Experiment gives unstrained Ga2CaP2 (hexagonal, P63/mmc) a = 3.824, c = 16.393 Å (single crystal, 200 K) and a density of 3.853 g/cm³ (single crystal, 200 K, X-ray density). DFT (PBE) predicts that Ga2CaP2 (P6_3/mmc) (biaxial ε_∥ = +0.8%, (0001) plane) has a unit cell dimension a of 3.900 angstrom, a c of 16.47 angstrom, a ρ_calc of 3.697 g/cm3, a ⟨d_NN⟩ of 2.556 angstrom, a minimum first-shell coordination distance d_min of Ca of 2.937 angstrom and a longest Ca–neighbour distance in the first coordination sphere of 2.937 angstrom.
Measurements on unstrained HfSiO4 (tetragonal, I41/amd) find a density of 7 g/cm³ (298 K). DFT (PBE) predicts that HfSiO4 (R-3m) (biaxial ε_∥ = +0.75%, (0001) plane) has a unit cell dimension a of 5.887 angstrom, a c of 28.14 angstrom, a ρ_calc of 3.192 g/cm3, a ⟨d_NN⟩ of 1.709 angstrom, a minimum first-shell coordination distance d_min of O of 1.623 angstrom and a longest O–neighbour distance in the first coordination sphere of 1.940 angstrom.
DFT (PBEsol) predicts that Zr2BiLiSe6 (Pmm2) has a unit cell dimension a of 5.146 angstrom, a b-axis length of 10.35 angstrom, a c of 5.333 angstrom, a ρ_calc of 5.101 g/cm3, a ⟨d_NN⟩ of 2.583 angstrom and a minimum first-shell coordination distance d_min of Bi of 2.786 angstrom.
PBE+D3(BJ) gives CaHg2As2 (I4/mmm) a unit cell dimension a of 4.066 angstrom, a c of 15.16 angstrom, a ρ_calc of 7.832 g/cm3 and a ⟨d_NN⟩ of 2.734 angstrom.
DFT (PBEsol) gives GaTiLa2O6 (P4/mmm) (under 20 GPa pressure) a unit cell dimension a of 3.780 angstrom, a c of 7.568 angstrom, a ρ_calc of 7.545 g/cm3, a ⟨d_NN⟩ of 2.038 angstrom, a minimum first-shell coordination distance d_min of Ti of 1.890 angstrom and a longest Ti–neighbour distance in the first coordination sphere of 1.911 angstrom.
As measured, MnSiN2 (Pna21) has a = 5.248, b = 6.511, c = 5.07 Å (diffraction, on the paper's own axes). As measured, MnSiN2 (β-NaFeO2 type, Pna21) has a density of 4.22 g/cm³ (directly measured, not X-ray). DFT (r2SCAN) gives MnSiN2 (Pna21) (no spin) a unit cell dimension a of 5.161 angstrom, a b-axis length of 6.219 angstrom, a c of 4.790 angstrom, a ρ_calc of 4.797 g/cm3 and a ⟨d_NN⟩ of 1.786 angstrom.
PBE+D3(BJ) gives AlB5P6 (Amm2) (under 1 GPa pressure) a unit cell dimension a of 6.640 angstrom, a b-axis length of 3.271 angstrom, a c of 17.47 angstrom, a ρ_calc of 2.336 g/cm3, a ⟨d_NN⟩ of 1.878 angstrom and a minimum first-shell coordination distance d_min of B of 1.782 angstrom.
DFT (PBE) gives PdCo2RuSi8 (P4/mmm) a unit cell dimension a of 3.803 angstrom, a c of 11.78 angstrom, a ρ_calc of 5.362 g/cm3, a ⟨d_NN⟩ of 2.345 angstrom, a minimum first-shell coordination distance d_min of Si of 2.297 angstrom and a longest Si–neighbour distance in the first coordination sphere of 2.689 angstrom.